formula, space group, theory, volume per atom [Å3/atom], experiment
monoclinic Mn₇Ni₂Sb₈, No. 8, r²SCAN, 20.2, -
tetragonal BaOsIr₅P₂, No. 123, GGA-PBE, 17.5, -
monoclinic copper(I) perrhenate (CuReO₄), No. 15, r2SCAN+rVV10, 11.7, -
rhombohedral Rh₃Te₈, No. 148, r2SCAN+rVV10, 24.5, -
tetragonal NaCo₄O₈, No. 87, r²SCAN, 9.4, -
hexagonal LiGdSn, No. 189, r²SCAN, 24.4, -
AgNiF3, Pnma, GGA-PBE, 12.7, -
tetragonal CuHgPS₄, No. 82, r2SCAN+rVV10, 20.1, -
orthorhombic RbAgSm₂S₄, No. 63, GGA-PBE, 26.1, -
BiSCl, P63mc, r2SCAN+rVV10, 28.0, BiSCl (Pnma): volume 25.79 Å³/atom (diffraction)
CdCl2-type cadmium bromide, No. 166, vdW-DF3-opt2, 28.7, -
Sr3Pb2O7, Cmc21, r²SCAN, 15.6, -
KNa2BO3, Pmmn, GGA-PBE, 13.9, volume 13.45 Å³/atom (diffraction)
orthorhombic ZrAsBr, No. 59, r2SCAN+rVV10, 26.7, -
NbNiP, Pnma, GGA-PBE, 13.1, -
KInSn2S6, C2/m, r2SCAN+rVV10, 27.5, -